DFT results

HSEsol predicts that Ni₅Fe (space group P4/mmm, tetragonal) has a magnetization M of 1.14 μB per atom.
DFT-HSE06 gives a (010) slab of gadolinium monosilicide (thickness ≈ 8 Å, La substituted for the outermost Gd) a magnetization M of 1.99 μB per atom.
vdW-DF gives the (11-20) face of CrTl₂NaCl₆ (space group P-3m1, trigonal) (thickness t = 13.8 Å) a magnetization M of 0.30 μB per atom.
HSEsol predicts that a (10-10) film of Mn3Sn (about 9 Å thick, with Pt for the outermost Sn) has a magnetization M of 3.01 μB per atom.
DFT-r2SCAN gives the (100) face of CoLaGeN (space group P4/nmm, tetragonal) (thickness t = 5.7 Å) a magnetization M of 0.37 μB per atom.
DFT-r2SCAN gives a (110) slab of Co₂NbMg (roughly 11 angstroms thick) a magnetization M of 0.36 μB per atom.
DFT-PBEsol gives the (100) face of PtCo₂Rh (space group I-4m2, tetragonal) (thickness t = 7.4 Å) a magnetization M of 1.21 μB per atom.
DFT-r2SCAN gives the (110) surface of Ti3VFe4 (space group P4/mmm) (6.1 Å film) (remark: doubtful) a magnetization M of 0.27 μB per atom.
DFT-r2SCAN gives Pd₄Fe₁₀CrV (space group Cmmm, orthorhombic) (remark: doubtful) a magnetization M of 1.37 μB per atom.
DFT-PBEsol gives Cu₃AgNi (space group Cm, monoclinic) a magnetization M of 0.00 μB per atom.
HISS gives the (100) surface of SrPdMnGe2 (space group I-4m2) (6.4 Å film) a magnetization M of 0.79 μB per atom.
DFT-PBEsol predicts that the (100) face of MnBa₂B₂O₆ (space group C2/m, monoclinic) (thickness t = 12.5 Å) (remark: not the ground state) has a magnetization M of 0.45 μB per atom.
DFT-r2SCAN predicts that HgMnK₂Cl₆ (space group P-1, triclinic) (remark: not the ground state) has a magnetization M of 0.50 μB per atom.
DFT-PBEsol predicts that the (001) face of Zn₆Ni₅Mn (space group Immm, orthorhombic) (thickness t = 11.3 Å) has a magnetization M of 0.28 μB per atom.
DFT-PBEsol gives Cu2Ge3O8 (space group C2/m) (remark: not the ground state) a magnetization M of 0.15 μB per atom.
HISS predicts that the (100) face of Pt₂Co (space group I4/mmm, tetragonal) (thickness t = 5.4 Å) has a magnetization M of 0.98 μB per atom.
DFT-PBEsol predicts that the (100) face of SnCrO₄ (space group I-4m2, tetragonal) (thickness t = 5.7 Å) has a magnetization M of 0.33 μB per atom.
DFT-HSE06 predicts that the (11-20) surface of SrFeO6I (space group P312) (7.8 Å film) (remark: not the ground state; doubtful: two programs disagree under PBEsol) has a magnetization M of 0.41 μB per atom.
DFT-PBEsol gives the (100) face of Mn₂MoB₄ (space group Immm, orthorhombic) (thickness t = 7.5 Å) a magnetization M of 0.58 μB per atom.
DFT-PBEsol predicts that the (110) surface of CoCuInBi (space group Pmc21) (16.1 Å film) has a magnetization M of 0.16 μB per atom.
DFT-r2SCAN predicts that the (110) face of Cu₃NiCo (space group I4mm, tetragonal) (thickness t = 5.3 Å) has a magnetization M of 0.52 μB per atom.
HISS gives the (010) face of Al₂Fe₃ (space group Fdd2, orthorhombic) (thickness t = 12.3 Å) (remark: doubtful: the cells may differ in a second way, such as a distortion that only some of them made, so their differences needn't come from the stated change) a magnetization M of 1.54 μB per atom.
DFT-PBEsol predicts that Ni₅Cr (space group P-62m, hexagonal) has a magnetization M of 0.13 μB per atom.
r2SCAN+SOC predicts that CaIrO3 (space group Cmcm) has a magnetization M of 0.16 μB per atom. In the lab, it shows a saturation moment per atom of 0.008 μB (polycrystal, 5 K, SQUID magnetometry).
LDA (VWN) predicts that the (010) face of Co₂CuSrF₈ (space group Cmmm, orthorhombic) (thickness t = 10.8 Å) has a magnetization M of 0.48 μB per atom.
HSE06+D3(BJ) predicts that a sheet of PVS4 (space group C2/m) (2 layers) has a magnetization M of 0.33 μB per atom.
HSE12 gives the (001) face of pyroxene-type iron metagermanate (thickness t = 10.0 Å) a magnetization M of 0.80 μB per atom.
DFT-r2SCAN predicts that a (100) slab of PdMnYSi₂ (thickness ≈ 8 Å, Cu substituted for the outermost Mn) has a magnetization M of 0.35 μB per atom.
DFT-PBEsol gives NpCs₂Br₆ (space group Fm-3m, cubic) a magnetization M of 0.33 μB per atom.
DFT-HSE06 gives the (11-20) surface of Co2Ni2InSb (space group P-6m2) (8.5 Å film) (remark: not the ground state) a magnetization M of 0.74 μB per atom.
DFT-HSE06 predicts that KY2MnO5 (space group Immm) has a magnetization M of 0.44 μB per atom.
DFT-r2SCAN gives VMn₂B₄ (space group P1, triclinic) a magnetization M of 0.69 μB per atom.